| Compound | Symmetry | System | Theory | Remark | Result | lab value |
|---|---|---|---|---|---|---|
| Cs₂TiBr₄I₂ | C2/m, monoclinic | on the lattice of Rb2TiBr4I2 | M08-HX | - | calculated lowest direct band-gap energy E_dir 5.106 eV | - |
| La₄PtCu₂Pd | Pmm2, orthorhombic | - | PET-OMat-S (machine-learned potential) | - | G_Hill 13.04 GPa; aggregate Young's modulus Y (VRH) 36.44 GPa; Poisson's ratio from the Hill-averaged bulk and shear moduli 0.397; aggregate compressional wave velocity VP 3.088 km s⁻¹; vt (polycrystal) 1.278 km s⁻¹; θD^el 146.1 K | - |
| TaPt₂Pd | Pmmn, orthorhombic | +1.6% biaxial strain in the (001) plane | r²SCAN+rVV10 | - | calculated band gap 0.00 eV | - |
| ZnSc₂SnO₆ | R3, rhombohedral | - | DFT-PBEsol | - | θD^el 513.5 K | - |
| MgSc₂Fe | P4/mmm, tetragonal | - | revTPSS | - | DOS within ~0.2 eV of EF 0.399 states/eV per atom | - |
| Co₄Al₃Si | P4/mmm, tetragonal | - | PET-OMat-S (machine-learned potential) | - | formation energy from the elements -0.59 eV/atom | - |
| CaOF | C2/m | +3.6% biaxial strain in the (001) plane | DFT-PBEsol | - | volume 13.3 Å³ per atom | - |
| Cd₂Zn₂SSe₃ | R3m, rhombohedral | - | MS2 | doubtful: it includes the strain energy of another functional's geometry | formation energy from the elements -0.59 eV/atom | - |
| FeMnCo2Pt8 | P-31m | - | DFT-PBEsol | - | volume 14.0 Å³ per atom | - |
| TaTiRh2 | P4/mmm | - | LAK | - | DOS within ~0.2 eV of EF 0.994 states/eV per atom; Fermi velocity averaged over the Fermi surface 4.292 10⁵ m/s | - |
| BeAsP | Pna2₁, orthorhombic | - | hybrid DFT (HSE06) | - | calculated band gap 2.02 eV | - |
| Na4TeO5 | I4 | - | hybrid DFT (HSE06) | - | volume 12.9 Å³ per atom | Na4TeO5 (P-1): volume = 11.88 Å³/atom (diffraction) |
| Nb₃HfO₈ | Pmmm, orthorhombic | -1% uniaxial strain along [100] | DFT-PBEsol | - | volume 11.8 Å³ per atom | - |
| SrLi2Pt | Cmcm | - | DFT-PBEsol | - | bulk modulus 34 GPa | - |
| CaMnO₂ | P4/mmm, tetragonal | - | LDA (VWN) | not the ground state | DOS within ~0.2 eV of EF 0.358 states/eV per atom; Fermi velocity averaged over the Fermi surface 2.614 10⁵ m/s; DOS spin polarization near EF -53.65 %; largest local spin magnetic moment μ_spin 2.972 μ_B | - |
| cubic CaVO3 | Pm-3m | - | SCAN | - | DOS within ~0.2 eV of EF 0.281 states/eV per atom; DOS spin polarization near EF 89.85 %; largest local spin magnetic moment μ_spin 0.969 μ_B | - |
| SnSi₇C₃Ge₅ | R3m, rhombohedral | +0.75% shear strain between [1-100] and [11-20] | DFT (r2SCAN) | - | mean distance to the closest neighbouring atom 2.135 Å; shortest Si–X distance (X in the first shell) 1.889 Å; maximum distance from Si to its first-shell neighbors 2.376 Å | - |
| S | C2/c | - | rev-vdW-DF2 | - | electron band mass 0.39 m_e | - |
| Sr | Im-3m | -0.75% biaxial strain in the (111) plane | PET-OMAD-S (machine-learned potential) | - | energy relative to the unstrained structure 0.546 meV per atom; half-trace of the in-plane stress tensor (compression negative) -0.234 GPa | - |
| TiAl3-type Pd₃In | - | +1.5% uniaxial strain along [100] | DFT-PBEsol | - | DOS within ~0.2 eV of EF 0.419 states/eV per atom; Fermi velocity averaged over the Fermi surface 6.171 10⁵ m/s; energy relative to the unstrained structure 1.042 meV per atom; axial stress under uniaxial loading (tensile positive) 1.537 GPa | - |
| Ga₂Se₂Te | I4₁md, tetragonal | - | DFT (LDA) | - | electron band mass 0.33 m_e | - |
| MnAu₅ | Pmmn, orthorhombic | +2.4% biaxial strain in the (100) plane | DFT (r2SCAN) | - | calculated band gap 0.00 eV | - |
| LiNi5 | Cmmm | - | DFT (r2SCAN) | - | DOS within ~0.2 eV of EF 0.957 states/eV per atom; DOS spin polarization near EF -70.29 %; largest local spin magnetic moment μ_spin 0.649 μ_B; total energy with respect to the P6̄2m structure -11.64 meV per atom | - |
| ScCuO₃ | Pbcm, orthorhombic | - | DFT (r2SCAN) | - | calculated density 4.869 g/cm³; mean distance to the closest neighbouring atom 1.881 Å; lattice parameter a 3.467 Å; b-axis lattice constant 12.01 Å; lattice parameter c 5.129 Å; mean bond length between the Sc site and its 8 nearest neighbours 2.261 Å | - |